Simulation summary

DFT (r2SCAN) predicts that AlCa5SiSb (space group Ima2, #46) has a maximum on-site magnetic moment of 0.09 μ_B, a net magnetization of 0.00 T, a spin polarization ratio at the Fermi energy (absolute value) of 92 % and an energy of the lowest non-ferromagnetic order relative to the ferromagnetic state of 32 meV per magnetic atom.
DFT (r2SCAN) gives Co13Y3B2 (space group P6/mmm, #191) a maximum on-site magnetic moment of 1.92 μ_B, a net magnetization of 0.88 T, a spin polarization ratio at the Fermi energy (absolute value) of 67 % and an energy of the lowest non-ferromagnetic order relative to the ferromagnetic state of 4 meV per magnetic atom.
DFT (r2SCAN) gives post-perovskite calcium iridate (remark: the magnetic order is undecided) a maximum on-site magnetic moment of 0.41 μ_B, a net magnetization of 0.00 T, a spin polarization ratio at the Fermi energy (absolute value) of 0.00 % and an energy of the lowest non-ferromagnetic order relative to the ferromagnetic state of -2 meV per magnetic atom. Measurements on it find a saturation moment per atom of 0.008 μB (polycrystal, 5 K, SQUID magnetometry).
r2SCAN+rVV10 predicts that RuZn2GdN16H32Cl8 (space group P2/m, #10) (remark: the magnetic order is undecided) has a maximum on-site magnetic moment of 6.77 μ_B, a net magnetization of 0.16 T and an energy of the lowest non-ferromagnetic order relative to the ferromagnetic state of 0.0 meV per magnetic atom.
r2SCAN+rVV10 predicts that SnCs6O (space group C2/m, #12) has a maximum on-site magnetic moment of 0.50 μ_B, a net magnetization of 0.00 T, a spin polarization ratio at the Fermi energy (absolute value) of 0.00 % and an energy of the lowest non-ferromagnetic order relative to the ferromagnetic state of -28 meV per magnetic atom.
r2SCAN+rVV10 gives Al3Y6O (space group Cmc2_1, #36) (remark: the magnetic order is undecided) a maximum on-site magnetic moment of 0.07 μ_B, a net magnetization of 0.03 T and a spin polarization ratio at the Fermi energy (absolute value) of 9 %.
DFT (r2SCAN) gives Ga4Mn3 (space group C2/m, #12) (remark: the magnetic order is undecided) a maximum on-site magnetic moment of 3.47 μ_B, a net magnetization of 0.00 T and a spin polarization ratio at the Fermi energy (absolute value) of 0.00 %.
DFT (r2SCAN) gives NiCoRh4O8 (space group F-43m) (remark: the magnetic order is undecided) a maximum on-site magnetic moment of 2.38 μ_B, a net magnetization of 0.08 T and an energy of the lowest non-ferromagnetic order relative to the ferromagnetic state of -7 meV per magnetic atom.
DFT (r2SCAN) gives Li3VS3O12 (space group P-1, #2) (remark: the magnetic order is undecided) a maximum on-site magnetic moment of 1.56 μ_B, a net magnetization of 0.10 T and an energy of the lowest non-ferromagnetic order relative to the ferromagnetic state of 0.0 meV per magnetic atom.
DFT (r2SCAN) predicts that half-Heusler MnCoSb (space group F-43m) has a maximum on-site magnetic moment of 3.68 μ_B, a net magnetization of 0.73 T, a spin polarization ratio at the Fermi energy (absolute value) of 68 % and an energy of the lowest non-ferromagnetic order relative to the ferromagnetic state of 9 meV per magnetic atom. In experiments on it, the saturation moment per atom is 1.33 μB (C1b).
r2SCAN+U predicts that FeNi5O6 (space group C2/m, #12) (remark: the magnetic order is undecided) has a maximum on-site magnetic moment of 3.40 μ_B, a net magnetization of 0.00 T and an energy of the lowest non-ferromagnetic order relative to the ferromagnetic state of -100 meV per magnetic atom.
DFT (r2SCAN) gives CrMn3Co4S8 (space group P-4, #81) a maximum on-site magnetic moment of 4.07 μ_B, a net magnetization of 0.27 T and an energy of the lowest non-ferromagnetic order relative to the ferromagnetic state of -250 meV per magnetic atom.
DFT (r2SCAN) predicts that Sc12ReCo2Si2Sb (space group Immm) (remark: the magnetic order is undecided) has a maximum on-site magnetic moment of 0.75 μ_B, a net magnetization of 0.00 T, a spin polarization ratio at the Fermi energy (absolute value) of 0.00 % and an energy of the lowest non-ferromagnetic order relative to the ferromagnetic state of -1 meV per magnetic atom.
DFT (r2SCAN) predicts that Cr4InMnSe8 (space group F-43m, #216) has a maximum on-site magnetic moment of 4.28 μ_B, a net magnetization of 0.66 T, a spin polarization ratio at the Fermi energy (absolute value) of 90 % and an energy of the lowest non-ferromagnetic order relative to the ferromagnetic state of 15 meV per magnetic atom.
DFT (r2SCAN) predicts that GaCo3TaHf (space group Cmc2_1, #36) (remark: the magnetic order is undecided) has a maximum on-site magnetic moment of 1.28 μ_B, a net magnetization of 0.00 T, a spin polarization ratio at the Fermi energy (absolute value) of 0.00 % and an energy of the lowest non-ferromagnetic order relative to the ferromagnetic state of -24 meV per magnetic atom.
r2SCAN+rVV10 gives In14MnGeTe8Se16 (space group Cm, #8) (remark: the magnetic order is undecided) a maximum on-site magnetic moment of 4.26 μ_B.